DFT results

crystal	symmetry	theory	remark	compression modulus [GPa]	experiment
monoclinic HfO₉Pb₃Ti₂	No. 6	MACE-MPA-0 (machine-learned potential)	-	59	-
cubic Mo (molybdenum)	No. 229	r2SCAN+rVV10	-	280	bulk modulus 261.2 GPa
SnSi5	P3m1	PBEsol	-	79	-
olivine lithium iron arsenate	-	PET-OMat-S (machine-learned potential)	not the ground state	78	-
NaLiCu2O4	P-1	MACE-MPA-0 (machine-learned potential)	-	69	-
monoclinic indium monoselenide	-	PBE+D3(BJ)	-	33	bulk modulus 44 GPa (equation-of-state fit)
hexagonal close-packed nickel	-	ADP (force field)	-	158	Ni (fcc, Fm-3m): bulk modulus 177 GPa
orthorhombic ordered Mg₀.₆Zn₀.₄O	No. 71	PBE	-	155	-